Computed values

When hexagonal Ti$_5$Si$_3$C (P6$_3$/mcm, #193) is calculated with r2SCAN (remark: metallic, and in good metals electrons carry most of the heat), the carrier thermal conductivity at 300 K according to the Wiedemann–Franz law is 12 W/mK, the K/G is 1.35, the longitudinal sound velocity is 8.43 km s⁻¹, the speed of sound (transverse waves) is 5.14 km s⁻¹, the Debye-averaged speed of sound is 5.68 km s⁻¹, the T$_{Debye}$ is 705 K and the minimum lattice contribution to the thermal conductivity is 1.8 W/mK.

When thiospinel nickel cobalt sulphide is calculated with r2SCAN (remark: metallic, and in good metals electrons carry most of the heat), the carrier thermal conductivity at 300 K according to the Wiedemann–Franz law is 16 W/mK, the K/G is 2.27, the longitudinal sound velocity is 6.51 km s⁻¹, the speed of sound (transverse waves) is 3.43 km s⁻¹, the Debye-averaged speed of sound is 3.84 km s⁻¹, the T$_{Debye}$ is 470 K and the minimum lattice contribution to the thermal conductivity is 1.3 W/mK.

We ran r2SCAN on tetragonal BaCoRhGe$_2$ (I-4m2, #119) (remark: metallic, and in good metals electrons carry most of the heat) and found that its carrier thermal conductivity at 300 K according to the Wiedemann–Franz law is 35 W/mK, its K/G is 1.59, its longitudinal sound velocity is 4.10 km s⁻¹, its speed of sound (transverse waves) is 2.39 km s⁻¹, its Debye-averaged speed of sound is 2.66 km s⁻¹, its T$_{Debye}$ is 288 K and its minimum lattice contribution to the thermal conductivity is 0.66 W/mK.

We ran r2SCAN on IrCuGaAl (Cmme) (remark: metallic, and in good metals electrons carry most of the heat) and found that its carrier thermal conductivity at 300 K according to the Wiedemann–Franz law is 32 W/mK, its K/G is 2.06, its longitudinal sound velocity is 5.38 km s⁻¹, its speed of sound (transverse waves) is 2.92 km s⁻¹, its Debye-averaged speed of sound is 3.26 km s⁻¹, its T$_{Debye}$ is 408 K and its minimum lattice contribution to the thermal conductivity is 1.1 W/mK.

We ran r2SCAN on TiIrPt2 (P4/mmm) (remark: metallic, and in good metals electrons carry most of the heat) and found that its carrier thermal conductivity at 300 K according to the Wiedemann–Franz law is 37 W/mK, its K/G is 1.88, its longitudinal sound velocity is 5.20 km s⁻¹, its speed of sound (transverse waves) is 2.90 km s⁻¹, its Debye-averaged speed of sound is 3.23 km s⁻¹, its T$_{Debye}$ is 392 K and its minimum lattice contribution to the thermal conductivity is 1.0 W/mK.

When hexagonal La$_2$CuZnSi$_2$ (P-6m2, #187) is calculated with r2SCAN (remark: metallic, and in good metals electrons carry most of the heat), the carrier thermal conductivity at 300 K according to the Wiedemann–Franz law is 6.1 W/mK, the K/G is 1.63, the longitudinal sound velocity is 5.09 km s⁻¹, the speed of sound (transverse waves) is 2.95 km s⁻¹, the Debye-averaged speed of sound is 3.28 km s⁻¹, the T$_{Debye}$ is 348 K and the minimum lattice contribution to the thermal conductivity is 0.78 W/mK.

We ran r2SCAN on tetragonal SrPd$_2$Si$_2$ (I4/mmm, #139) (remark: metallic, and in good metals electrons carry most of the heat) and found that its carrier thermal conductivity at 300 K according to the Wiedemann–Franz law is 31 W/mK, its K/G is 2.13, its longitudinal sound velocity is 5.05 km s⁻¹, its speed of sound (transverse waves) is 2.71 km s⁻¹, its Debye-averaged speed of sound is 3.03 km s⁻¹, its T$_{Debye}$ is 341 K and its minimum lattice contribution to the thermal conductivity is 0.83 W/mK.

We ran r2SCAN on orthorhombic Y$_2$In$_3$Al$_3$ (Pmmm, #47) (remark: metallic, and in good metals electrons carry most of the heat) and found that its carrier thermal conductivity at 300 K according to the Wiedemann–Franz law is 57 W/mK, its K/G is 1.54, its longitudinal sound velocity is 4.71 km s⁻¹, its speed of sound (transverse waves) is 2.78 km s⁻¹, its Debye-averaged speed of sound is 3.08 km s⁻¹, its T$_{Debye}$ is 328 K and its minimum lattice contribution to the thermal conductivity is 0.73 W/mK.

We ran r2SCAN on cubic NiIn$_2$ (Fm-3m, #225) (remark: metallic, and in good metals electrons carry most of the heat) and found that its carrier thermal conductivity at 300 K according to the Wiedemann–Franz law is 150 W/mK, its K/G is 2.27, its longitudinal sound velocity is 4.23 km s⁻¹, its speed of sound (transverse waves) is 2.23 km s⁻¹, its Debye-averaged speed of sound is 2.49 km s⁻¹, its T$_{Debye}$ is 276 K and its minimum lattice contribution to the thermal conductivity is 0.67 W/mK.

When titanium aluminium carbide 312 MAX phase is calculated with r2SCAN (remark: metallic, and in good metals electrons carry most of the heat), the carrier thermal conductivity at 300 K according to the Wiedemann–Franz law is 43 W/mK, the K/G is 1.22, the longitudinal sound velocity is 9.09 km s⁻¹, the speed of sound (transverse waves) is 5.69 km s⁻¹, the Debye-averaged speed of sound is 6.27 km s⁻¹, the T$_{Debye}$ is 801 K and the minimum lattice contribution to the thermal conductivity is 2.1 W/mK. In the lab, it shows a longitudinal speed of sound of 8880 m/s (312 MAX phase), a transverse speed of sound of 5.44 km/s (polycrystal, ultrasonic pulse-echo) and a Debye temperature of 758 K (polycrystal, from elastic constants, ultrasonic pulse-echo).

We ran r2SCAN on orthorhombic Sm$_3$Cu$_4$Ge$_4$ (Immm, #71) (remark: metallic, and in good metals electrons carry most of the heat) and found that its carrier thermal conductivity at 300 K according to the Wiedemann–Franz law is 31 W/mK, its K/G is 1.52, its longitudinal sound velocity is 4.82 km s⁻¹, its speed of sound (transverse waves) is 2.85 km s⁻¹, its Debye-averaged speed of sound is 3.16 km s⁻¹, its T$_{Debye}$ is 358 K and its minimum lattice contribution to the thermal conductivity is 0.85 W/mK.

When rhombohedral Ni$_3$Au$_2$Sn$_2$ (R-3m, #166) is calculated with r2SCAN (remark: metallic, and in good metals electrons carry most of the heat), the carrier thermal conductivity at 300 K according to the Wiedemann–Franz law is 57 W/mK, the K/G is 3.93, the longitudinal sound velocity is 3.96 km s⁻¹, the speed of sound (transverse waves) is 1.73 km s⁻¹, the Debye-averaged speed of sound is 1.95 km s⁻¹, the T$_{Debye}$ is 232 K and the minimum lattice contribution to the thermal conductivity is 0.66 W/mK.